{"compound": "orthorhombic RbLi2BrCl2", "space_group": "Immm", "system": "+1.6% strain along the [010] axis, no transverse cell relaxation", "method": "HSE06", "remark": "doubtful", "hole effective mass mh* harmonically averaged over directions [mₑ]": 1.540}
{"compound": "orthorhombic Cs2AgAuS2", "space_group": "Pmma", "method": "r²SCAN", "computed VBM–CBM gap [eV]": 0.23}
{"compound": "monoclinic C10H6In2F4N4", "space_group": "C2/m", "method": "rVV10", "cell volume per atom [Å3/atom]": 12.4}
{"compound": "trigonal MgBe7S5Se3", "space_group": "P3m1", "method": "vdW-DF2", "electron effective mass [mₑ]": 0.54}
{"compound": "orthorhombic SnPbSi6C4Ge4", "space_group": "Amm2", "method": "LDA", "density of states N(E) averaged over approximately EF ± 0.4 eV [states/eV per atom]": 0.245}
{"compound": "rhombohedral ZnS2C2O6F6", "space_group": "R-3", "method": "rev-vdW-DF2", "E_f [eV per atom]": -1.51}
{"compound": "tetragonal TiNbO4", "space_group": "I-4m2", "system": "+6.75% [100]/[001] shear strain", "method": "PBEsol", "net magnetization [Bohr magnetons per atom]": 0.09}
{"compound": "orthorhombic Mn3Co4Al", "space_group": "Cmmm", "system": "Cmmm atomic arrangement with 33% mixed pairs", "method": "PBEsol", "computed VBM–CBM gap [eV]": 0.00}
{"compound": "α-YSF", "space_group": "P4/nmm", "method": "LDA", "cell volume per atom [Å3/atom]": 15.2, "experiment": "YSF (P63/mmc): volume 19.88 Å³/atom (diffraction)"}
{"compound": "cubic germanium(IV) sulfide (GeS2)", "space_group": "Pa-3", "method": "r²SCAN", "remark": "doubtful: it includes the strain energy of another functional's geometry", "relative total energy (P3121 phase taken as zero) [meV per atom]": 378.3}
{"compound": "trigonal W2ZrS5Te", "space_group": "P3m1", "method": "rVV10", "E_f [eV per atom]": -0.87}
{"compound": "Ca3NiTiO6", "space_group": "R-3c", "method": "r²SCAN", "E_f [eV per atom]": -2.92}
{"compound": "tetragonal Sc4ZrZn5", "space_group": "P4/mmm", "method": "PET-OMAD-S (machine-learned potential)", "E_f [eV per atom]": -0.38}
{"compound": "rhombohedral Sn3S5Se", "space_group": "R3", "method": "HSE06", "computed minimum direct band gap [eV]": 2.230}
{"compound": "tetragonal Mn2IrCo2PdGa2", "space_group": "P-4m2", "system": "pressure: 8 GPa", "method": "PBEsol", "net magnetization [Bohr magnetons per atom]": 1.12}
{"compound": "trigonal Nb2Ti3S2Se8", "space_group": "P3m1", "system": "at the lattice parameters of Nb2Sn3S2Se8", "method": "MVS", "density of states N(E) averaged over approximately EF ± 0.4 eV [states/eV per atom]": 0.574}
{"compound": "scheelite-type hafnium germanate", "method": "LDA", "computed minimum direct band gap [eV]": 4.314}
{"compound": "monoclinic Sr2Pb4I11Br", "space_group": "Pm", "method": "HSE06", "computed minimum direct band gap [eV]": 3.010}
{"compound": "fergusonite LuNbO4", "space_group": "C2/c", "system": "+1% uniaxial strain along [010]", "method": "r²SCAN", "computed VBM–CBM gap [eV]": 4.09}
{"compound": "monoclinic C2H7ClN4O5", "space_group": "P21/c", "system": "pressure: 6 GPa", "method": "HSE06+D3(BJ)", "lowest q = 0 optical phonon frequency ν_opt (minus sign if imaginary) [1/cm]": 73.04}
{"compound": "Ni5Cu7", "space_group": "P3m1", "system": "-2.4% biaxial strain in the (0001) plane", "method": "PET-OMat-S (machine-learned potential)", "elastic strain energy [meV per atom]": 15.55, "half-trace of the in-plane stress tensor (compression negative) [GPa]": -9.785}
{"compound": "tetragonal Ca2TiO4", "space_group": "I4/mmm", "method": "GLLB-SC", "computed VBM–CBM gap [eV]": 4.08}
{"compound": "cubic ReRuFeAl", "space_group": "F-43m", "method": "r²SCAN", "remark": "doubtful", "Voigt–Reuss–Hill shear modulus [GPa]": 59.18, "isotropic Young's modulus in the Voigt–Reuss–Hill (VRH) scheme [GPa]": 163.7, "elastic stiffness c11 [GPa]": 250.6, "elastic stiffness c12 [GPa]": 224.7, "elastic stiffness c44 [GPa]": 141.2, "Poisson's ratio νH in the Hill approximation": 0.383}
{"compound": "W2VReS8", "space_group": "Imm2", "method": "rev-vdW-DF2", "length of lattice vector a [angstrom]": 3.143, "unit cell dimension b [angstrom]": 24.63, "lattice parameter c [angstrom]": 5.451, "mass density [g/cm3]": 6.779, "average nearest-neighbor distance ⟨dNN⟩ [angstrom]": 2.384}